Computed values

Q: What does HSE06 give for intermetallic TaRh3(10-10) [P63/mmc] (9.5 Å film) (remark: doubtful: it includes the strain energy of another functional's geometry)?
A: The γ_surf is 2.87 J/m².

Q: What does HSEsol+SOC give for the (100) surface of BaPtZn3 [I4mm] (4.4 Å film) (remark: doubtful: the cells may differ in a second way, such as a distortion that only some of them made, so their differences needn't come from the stated change)?
A: The electronic DOS in a window of about ±0.2 eV centered on the Fermi energy is 0.452 states/eV per atom.

Task: estimate the PBEsol result for the scandium tin selenide Sc2SnSe [R-3m].
Answer: lattice parameter a 3.703 Å, length of lattice vector c 21.89 Å, theoretical density 5.511 g/cm^3, mean distance to the closest neighbouring atom 2.738 Å and mean bond length at the Sn site for 6-fold coordination 2.972 Å

Q: What does N12 give for intermetallic ScPd4Au5(0 0 1) [P-1] (18.2 Å film)?
A: The work function is 4.60 eV.

Task: estimate the MACE-MPA-0 (machine-learned potential) result for a (0 1 0) slab of lutetium yttrium oxide LuYO4 [Cm] (7.3 Å film).
Answer: γ_surf 1.23 J/m²

Q: What does rVV10 give for HfSnS4 [Pmc21]?
A: The lowest zone-centre optic mode frequency (negative when imaginary) is 21.87 cm^-1.

Q: What does r2SCAN give for wurtzite manganese telluride [P63mc] (remark: not the ground state)?
A: The largest atomic spin magnetic moment is 4.460 μ_B.
Measurements on MnTe (hexagonal NiAs type, P63/mmc) find an ordered moment of 4.8 μB (for Mn, neutron diffraction).

Task: estimate the r²SCAN+rVV10 result for intermetallic MgNi2In [P63/mmc].
Answer: electronic DOS in a window of about ±0.2 eV centered on the Fermi energy 0.589 states/eV per atom

Q: What does PBEsol give for MgHg2ZnTe4 [R3m]?
A: The formation enthalpy is -0.36 eV per atom.

Task: estimate the SCAN+rVV10 result for Al4As3P(11-20) [P3m1] (9.9 Å film).
Answer: E_vac − E_CBM 3.82 eV

Task: estimate the PBEsol result for intermetallic Ni5Al [P-62m].
Answer: magnetization M 0.15 Bohr magnetons per atom

Task: estimate the PBEsol result for a (1 1 0) slab of francium iridium fluoride Fr3IrF6 [Fm-3m] (13.6 Å film) (remark: doubtful: the cells may differ in a second way, such as a distortion that only some of them made, so their differences needn't come from the stated change).
Answer: γ_surf 0.16 J/m²

Task: estimate the HLE16 result for AsRuTe(0 0 1) [P21/c] (5.9 Å film) (remark: doubtful).
Answer: work function 5.87 eV

Q: What does r2SCAN give for intermetallic Mg2In3(0001) [R-3m] (12.2 Å film)?
A: The work function is 4.18 eV.

Task: estimate the PBEsol result for a (11-20) slab of titanium tungsten nitride TiWN2 [P3m1] (4.6 Å film).
Answer: γ_surf 1.56 J/m²

Q: What does r2SCAN give for a substitutional nickel impurity at the indium site (Ni(In)) in GaInO3 II (1 in 6)?
A: The net magnetic moment of the simulation cell (spin only) is 1 μ_B and the largest atomic spin magnetic moment is 1.026 μ_B.

Task: estimate the r²SCAN+D3(BJ) result for intermetallic RhPt2Zn(10-10) [R-3m] (7.9 Å film).
Answer: computed band gap 0.00 eV

Task: estimate the PBEsol result for the barium zinc selenide BaZnSe2 [P42/m].
Answer: lowest zone-centre optic mode frequency (negative when imaginary) 45.99 cm^-1

Q: What does optPBE-vdW give for intermetallic YZnGa5 [P4/mmm]?
A: The electronic DOS in a window of about ±0.4 eV centered on the Fermi energy is 0.352 states/eV per atom.

Q: What does HSE06 give for a neutral oxygen-site vacancy (V(O)) (6-fold site) in cadmium tin oxide Cd6SnO8 [Fm-3m] (30-atom cell)?
A: The computed largest eigenvalue gap in the neighborhood of the Fermi level is 0.266 eV and the computed gap between the highest occupied and lowest unoccupied levels is 0.266 eV.

Task: estimate the LDA result for S substituting for N in Zr4N [Pm-3m] (1 in 8) (remark: doubtful: it includes the strain energy of another functional's geometry).
Answer: substitutional energy 1.11 eV

Task: estimate the HSE06 result for a substitutional oxygen impurity at the nitrogen site (O(N)) (site 2 of 2) in Al3AsNP [P1] (1 in 4).
Answer: computed largest eigenvalue gap in the neighborhood of the Fermi level 0.573 eV and computed gap between the highest occupied and lowest unoccupied levels 0.000 eV

Q: What does rev-vdW-DF2 give for Hf3Se5Sn2Te5 [P1]?
A: The electronic DOS in a window of about ±0.4 eV centered on the Fermi energy is 0.236 states/eV per atom.

Task: estimate the HSE06 result for a 2D form of AsClSe (remark: doubtful).
Answer: ionization potential 6.13 eV

Q: What does r2SCAN give for a substitutional yttrium impurity at the strontium site (Y(Sr)) in Ag2BaF2SrTe2 [P4mm] (1 in 4)?
A: The substitutional energy is 1.91 eV.

Task: estimate the PBEsol result for intermetallic Fe3Co2PtNi6 [P3m1].
Answer: bulk modulus B0 223 GPa

Q: What does r²SCAN+D3(BJ) give for a substitutional tin impurity at the arsenic site (Sn(As)) (site 6 of 6) in As6Ga8PSb [Pm] (1 in 12)?
A: The substitutional energy is 1.72 eV.

Task: estimate the BEEF-vdW result for intermetallic Hf3AuCu2Zn3 [P-62m].
Answer: electronic DOS in a window of about ±0.2 eV centered on the Fermi energy 0.685 states/eV per atom

Q: What does PBEsol give for a substitutional silver impurity at the nickel site (Ag(Ni)) (site 3 of 5) in intermetallic Pt3Ni5 [R3m] (5% Ag) (remark: doubtful: differences from other cells or methods may come from unequal k-meshes, smearings or other settings)?
A: The net magnetic moment of the simulation cell (spin only) is 15.96 μ_B.

Task: estimate the HSE06 result for a neutral rubidium-site vacancy (V(Rb)) in intermetallic RbNa2Au3Bi2 [R-3m] (32-atom cell, from the pure elements) (remark: doubtful: it includes the strain energy of another functional's geometry).
Answer: defect formation energy 1.94 eV

Q: What does SG4 give for the (010) surface of HgZnSe2 [Cm] (4.1 Å film) (remark: doubtful: it includes the strain energy of another functional's geometry)?
A: The γ_surf is 0.18 J/m².

Task: estimate the vdW-DF2 result for the (100) surface of TiVAs [P4/nmm] (8.9 Å film).
Answer: work function 3.71 eV